CaCu5-type YbNi5: theory against experiment

Density. In the lab it is 9.65 g/cm³ (CaCu5 type, X-ray density from lattice constants). Calculations give 9.83 g/cm³ with r²SCAN.

Formation energy. Experiment gives -125.4 kJ/mol, or -0.2166 eV/atom (formation enthalpy). Calculations give -0.202 eV/atom with r²SCAN.

Lattice constant a. Measurements give 4.842 Å (D2d). Calculations give 4.804 Å with PBEsol.